DFT results

With GGA-PBE, we obtain for Zr6PdZn [Pm-3] a theoretical band gap of 0.0 eV. With GGA-PBE, we obtain for InGaTe3 [P63/mmc] a lowest optical phonon frequency at Γ (imaginary shown as negative) of -97.22 cm-1. With HSE, we obtain for potassium selenide (K2Se) [Fm-3m] (fixed K2Te cell) a theoretical smallest valence-to-conduction band gap at the same k-point of 2.431 eV. Calculations on ZnSnO2 [P4/nmm] with LDA (remark: without LO-TO splitting) yield a top zone-centre optical mode of 584 cm-1. With GW (G0W0 from PBE), we obtain for HfTi3O8 [C2/m] a theoretical smallest valence-to-conduction band gap at the same k-point of 3.346 eV. With GGA-PBEsol, we obtain for PbPtAs2 [R3m] (under 4 GPa) (remark: doubtful) a c of 21.57 angstrom. With GGA-PBE, we obtain for Ir2Pd [I4/mmm] (-4.5% uniaxial strain along [001], other dimensions held) a mean nearest-neighbour (NN) spacing of 2.661 angstrom, a shortest Ir–X distance (X in the first shell) of 2.629 angstrom and a longest Ir–X distance (X = first-shell neighbor) of 2.755 angstrom. With r²SCAN, we obtain for InBPSb [R3m] a bulk elastic modulus of 77 GPa. Calculations on MnCoPt [I4mm] with LDA yield an electronic density of states near the Fermi level (within about 0.4 eV) of 1.290 states/eV per atom and a largest atomic spin magnetic moment of 2.648 μB. With GGA-PBE, we obtain for double perovskite BYNO (ε_biax = +0.75% in the (110) plane) a theoretical smallest valence-to-conduction band gap at the same k-point of 2.955 eV. In the lab, unstrained Ba2YNbO6 (Fm-3m) shows a band gap of 3.8 eV (powder, diffuse reflectance). Calculations on InAlAsSb [Pm] with revPBE+D3(BJ) yield a formation energy from the elements of -0.1 eV atom⁻¹. Calculations on Cs2HfCl6 [Fm-3m] with GGA-PBE yield a lowest optical phonon frequency at Γ (imaginary shown as negative) of 34.14 cm-1, a ⟨ε∞⟩ of 2.702, an orientationally averaged refractive index in the long-wavelength limit of 1.644 and a birefringence Δn (ne − no) of 0.000.